Sn3GeS4 [Pm]
functional: hybrid DFT (HSE06)
calculated bandgap energy: 1.1 eV
measured: Ge0.25Sn0.75S (Pnma): band gap 1.27 eV (nanostructure, diffuse reflectance)